First-principles data

Within SevenNet-l3i5+D3(BJ) (machine-learned potential), demicheleite-(Cl) (BiSCl) (No. 62) is found to have a volume of 25.4 Å³/atom. In the lab, it shows a volume of 25.33 Å³/atom (diffraction).
Mo1 Re1 S8 W2 (No. 6) was studied in PBE+D3(BJ), where its volume equals 17.7 Å³/atom.
rutile (TiO₂) was studied in PBE, where its volume equals 10.7 Å³/atom. Experimentally, it has a volume of 10.39 Å³/atom (diffraction).
Within PET-MAD-S 1.6 (machine-learned potential), ZrTiSe4 (P-4m2) is found to have a volume of 23.2 Å³/atom. In the lab, ZrTiSe4 (P2/m) shows a volume of 23.13 Å³/atom (diffraction).
ordered InTe₀.₅Se₀.₂₅S₀.₂₅ (No. 156) (+0.5% axial strain in the [11-20] direction) was studied in PBE+D3(BJ), where its volume equals 31.2 Å³/atom.
Within PBE, Al1 B1 N2 (No. 156) (+1.2% axial strain in the [0001] direction) is found to have a volume of 8.5 Å³/atom.
Within SevenNet-l3i5 (machine-learned potential), LiAg2 (P2/m) (+0.5% uniaxial strain along [010]) is found to have a volume of 16.8 Å³/atom.
gamma-GeTe (No. 62) was studied in LDA (remark: doubtful), where its volume equals 24.9 Å³/atom. Experimentally, GeTe (Fm-3m) has a volume of 27.27 Å³/atom (diffraction).
Within rVV10, Ti2CS2 (I4/mmm) is found to have a volume of 17.9 Å³/atom.
Mo1 Se1 Te1 (No. 44) (Imm2 ordering, 55% unlike pairs) was studied in rev-vdW-DF2, where its volume equals 23.2 Å³/atom.
Within SevenNet-l3i5 (machine-learned potential), C1 Mo1 (No. 194) is found to have a volume of 10.5 Å³/atom.
TiNb2N3 (I4/mmm) (+1% uniaxial strain along [110]) was studied in PBE, where its volume equals 10.5 Å³/atom.
Within LDA, ordered InCl₀.₅I₀.₅ (No. 38) (-1.5% axial strain in the [010] direction) is found to have a volume of 30.3 Å³/atom.
Al4 Sr1 (No. 139) was studied in PBE, where its volume equals 22.4 Å³/atom.
Within PBE, NiSb2 (Pnnm) is found to have a volume of 21.6 Å³/atom. When it is measured, the volume is 20.95 Å³/atom (diffraction).
Within PBEsol, Ba1 O6 Pb1 Ti2 (No. 25) (+1.5% (001) biaxial strain) is found to have a volume of 12.8 Å³/atom.